DFT results

Ge1 Ni1 Pd1 (P4/nmm, no. 129) | PBEsol | calculated density 9.883 g/cm3 | average nearest-neighbor distance ⟨d$_{NN}$⟩ 2.386 Å | lattice parameter along the a axis 3.587 Å | length of lattice vector c 6.210 Å | mean Ni-site bond distance (CN = 12) 2.586 Å; vs expt.: density 9.74 g/cm³ (PbFCl type, X-ray density, X-ray diffraction), a = 3.595, c = 6.272 Å (PbFCl type, X-ray diffraction)
Au1 Bi1 Ca1 (F-43m, no. 216) | PBEsol | average DOS within approximately ±0.2 eV of the Fermi level 0.117 states/eV per atom
Bi2 O6 Pb1 Zr1 (R3, no. 146), ordered R3 structure with 80% unlike-atom pairs | SevenNet-0+D3(BJ) (machine-learned potential) | configurational energy relative to the ordered R3 structure containing 100% unlike pairs 8.885 meV/atom
hexagonal La2O3 (P-3m1), +1.5% biaxial strain in the (0001) plane | PBE | hole conductivity effective mass (directional harmonic mean) 1.736 m₀
O2 V1 (I4$_{1}$/amd, no. 141), under 3 GPa pressure | PBE | lattice parameter along the a axis 3.761 Å | length of lattice vector c 9.183 Å | calculated density 4.242 g/cm3 | average nearest-neighbor distance ⟨d$_{NN}$⟩ 1.916 Å | mean V-site bond distance (CN = 6) 1.920 Å; vs expt.: O2 V1 (monoclinic, P21/c) at ambient pressure: density 4.65 g/cm³ (X-ray density)
Co4N (Pm-3m) | LDA | magnetization M 1.21 μB/atom
Cd1 Mg1 (P-6m2, no. 187) | LDA | mean atomic volume 20.0 Å³/atom; vs expt.: Cd1 Mg1 (Pmma): volume 21.31 Å³/atom (diffraction)
Al8 Mo1 Ti3 (Imm2, no. 44) | EAM (force field) | Voigt–Reuss–Hill shear modulus 20.96 GPa | Young's modulus (Voigt–Reuss–Hill average) 55.87 GPa | Hill-averaged Poisson ratio 0.333 | polycrystalline longitudinal elastic wave velocity v$_{l}$ 4.763 km s⁻¹ | isotropic aggregate V$_{S}$ 2.384 km s⁻¹ | θ$_{D}$ from the mean sound velocity 309.1 K
normal spinel Zn2SnO4 (Fd-3m) | HSE06@PBE | computed lowest direct bandgap 2.178 eV
wurtzite AlN (P63mc), -2.25% uniaxial strain along [11-20], other dimensions held | GW (G0W0 from PBE) | computed band gap 5.78 eV; vs expt.: unstrained AlN (wurtzite, P63mc): band gap 6.2 eV (298 K)
Ge3 Pt4 Si1 (Pm, no. 6), +1% biaxial (100) strain at constant perpendicular cell length | PBE | average DOS within approximately ±0.2 eV of the Fermi level 0.253 states/eV per atom
GeO2 (C2221) | LDA | computed lowest direct bandgap 3.450 eV; vs expt.: GeO2 (rutile, P42/mnm): optical gap 5.35 eV (direct-allowed transition)
C3 Tl4 (R-3m, no. 166) | PW91 (remark: doubtful: it includes the strain energy of another functional's geometry) | E$_{form}$ 1.58 eV per atom
Ga1 In3 Se4 (P3m1, no. 156) | MACE-MPA-0+D3(BJ) (machine-learned potential) | mean atomic volume 28.9 Å³/atom
Cd5SSe2Te2 (Imm2) | PET-MAD-S 1.6 (machine-learned potential) | E$_{form}$ -0.55 eV per atom
Ca2 F6 Pb1 (P-3m1, no. 164), +1% biaxial strain parallel to (11-20) | PBE | lattice parameter along the a axis 4.034 Å | length of lattice vector c 9.935 Å | calculated density 4.809 g/cm3 | average nearest-neighbor distance ⟨d$_{NN}$⟩ 2.396 Å | distance from lead to the closest atom in its first coordination shell 2.524 Å | longest center-to-vertex distance in the Pb coordination polyhedron 2.656 Å